First-principles data

Compound; Space group; Case; Method; Remark; Result; measured
tetragonal Ca₄Sb₂S; #122; neutral calcium self-interstitial, supercell size: 28 atoms, reference: pure elements; MACE-MPA-0 (machine-learned potential); -; defect formation energy 2.33 eV; -
tetragonal Ru₂Al₃; #139; chromium substituting for ruthenium, substitution level 1/10; PBEsol; -; "density of states within about 0.4 eV of the Fermi level 0.305 states/eV per atom; spin polarisation near the Fermi level -2.71 %; net spin moment of the cell 3.088 μB; largest spin moment on one atom 2.614 μB"; -
tetragonal NbAu₂(001) surface; #139; slab thickness = 12.1 Å; r²SCAN; doubtful; density of states within about 0.2 eV of the Fermi level 0.758 states/eV per atom; -
tetragonal FeCo₅Au₂N₂; #139; -; PBEsol+DMFT; -; "largest lasting moment of a d shell in the paramagnet 2.292 μB; largest instantaneous moment of a d shell 2.610 μB"; -
hexagonal MoCrC₂; #194; -; LDA; doubtful: it includes the strain energy of another functional's geometry; energy of formation -0.06 eV per atom; -
tetragonal MnPd₉Ag₂; #123; -; PBEsol; -; "density of states within about 0.4 eV of the Fermi level 0.941 states/eV per atom; spin polarisation near the Fermi level 3.70 %; largest spin moment on one atom 3.906 μB"; -
orthorhombic W₇Ag; #65; -; PET-OMat-S (machine-learned potential); -; energy of formation 0.16 eV per atom; -
ScCo2Ga3; Cmcm; -; r²SCAN; -; energy of formation -0.36 eV per atom; -
ZnTiNb2O8; P2; neutral Ti interstitial, 24-atom cell, from the pure elements; WC; doubtful: it includes the strain energy of another functional's geometry; defect formation energy -1.01 eV; -
tetragonal V₂Mo(110) surface; #139; slab thickness = 12.8 Å; WC; -; work function 4.77 eV; -
tetragonal Ga₃Al₂N₂P₃; #119; -; r²SCAN; -; mean electron mass 0.16 electron masses; -
rhombohedral HfInSe₂(11-20) surface; #160; slab thickness = 3.6 Å; LDA; -; density of states within about 0.2 eV of the Fermi level 0.423 states/eV per atom; -
Mg2Sc2Pd3Pt9; I4/mmm; -; r²SCAN; -; volume 15.5 Å³ per atom; -
In3AlP2As2; P3m1; -; HSE06; -; "computed widest gap near the Fermi level 1.172 eV; computed gap between filled and empty levels 1.172 eV"; -
tetragonal TaP; #109; -; HSE06; -; computed band gap 0.00 eV; band gap 0 eV (metallic, no gap)
TaAu2; Cmmm; -; BEEF-vdW; -; density of states within about 0.4 eV of the Fermi level 0.411 states/eV per atom; -
orthorhombic AuAg₄In₇; #38; neutral indium vacancy (6-fold site), supercell size: 24 atoms, reference: pure elements; HSE06; doubtful: it includes the strain energy of another functional's geometry; defect formation energy 0.75 eV; -
NaCl-type SnSe; -; calcium substituting for tin, substitution level 1/16; LDA; -; computed gap between filled and empty levels 0.000 eV; -
Sc2ZrAl6; P6/mmm; neutral Al-on-Sc antisite, 54-atom cell; r²SCAN; -; "mean outward shift of the defect site's first shell of neighbours -0.066 Å; largest shift of a host atom 0.154 Å"; -
rhombohedral Sc₂SnN(11-20) surface; #166; slab thickness = 4.9 Å; HSE06; -; density of states within about 0.2 eV of the Fermi level 0.618 states/eV per atom; -
orthorhombic HgZn₂S₂Te(100) surface; #44; slab thickness = 6.0 Å; PET-MAD-S 1.6 (machine-learned potential); -; surface energy 0.34 J/m²; -
zinc-blende Si₀.₅Ge₀.₅; #216; sodium substituting for silicon, substitution level 1/27; PBEsol; doubtful; "net spin moment of the cell 0.245 μB; largest spin moment on one atom 0.034 μB"; -
9R-BaRuO₃; -; tin substituting for ruthenium (site 2 of 2), substitution level 1/6; OFR2; doubtful: the average over energy may be far from the value at the Fermi level itself, and can even change the other way; density of states within about 0.4 eV of the Fermi level 0.583 states/eV per atom; -
delafossite AgInO₂; -; platinum substituting for indium, substitution level 1/7; HSE06; -; "computed widest gap near the Fermi level 1.413 eV; computed gap between filled and empty levels 0.000 eV"; AgInO2 (R-3m): optical gap 2.1 eV (from a Tauc plot, at an unstated temperature, by diffuse reflectance, on a powder)
rhombohedral HfSe₂; #166; two-dimensional structure, 2-layer slab; rVV10; -; ionization potential 5.66 eV; -
trigonal IrRu₃Cu₂; #164; -; HSE06; -; energy of formation 0.17 eV per atom; -
LaIrRhSb2; P4/nmm; (100) surface, 4.6 Å film; HLE17; -; density of states within about 0.2 eV of the Fermi level 0.608 states/eV per atom; -
hexagonal ZrAu₂Al; #194; -; PBEsol; -; lowest optical phonon at the zone centre (negative if imaginary) 63.31 cm⁻¹; -
trigonal Ba₂SrS₃(10-10) surface; #164; slab thickness = 15.2 Å; LDA; doubtful: it includes the strain energy of another functional's geometry; surface energy 1.00 J/m²; -
In3AlSb4; Amm2; neutral Al-on-In antisite (site 2 of 2), 32-atom cell; HSE06; -; "computed widest gap near the Fermi level 0.727 eV; computed gap between filled and empty levels 0.727 eV"; -
cubic RuCd₆; #225; -; PET-OMat-S (machine-learned potential); -; volume 21.3 Å³ per atom; -
tetragonal Mg₂Sc₂Pd(110) surface; #139; slab thickness = 4.6 Å; r²SCAN; doubtful; density of states within about 0.2 eV of the Fermi level 1.078 states/eV per atom; -